Calculated properties

With r2SCAN+U, we obtain for LFP (Pnma, No. 62) a site magnetic moment (max.) of 3.46 μ_B, a μ0M of 0.00 T and a magnetic energy difference ΔE = E_other − EFM (lowest-energy other order) of -13 meV per magnetic atom. When LiFePO4 (Pnma) is measured, the ordered moment is 3.8 μB (olivine, for Fe, neutron diffraction) and the saturation moment per atom is 0.6286 μB (orthorhombic olivine, single crystal, in a saturating field, 5 K, pulsed-field magnetization). Calculations on LiLaCo26Ni14Al4B12 (R3m, No. 160) with r2SCAN yield a site magnetic moment (max.) of 1.59 μ_B, a μ0M of 0.79 T, a magnitude of the spin polarization at the Fermi level of 39 % and a magnetic energy difference ΔE = E_other − EFM (lowest-energy other order) of 10 meV per magnetic atom.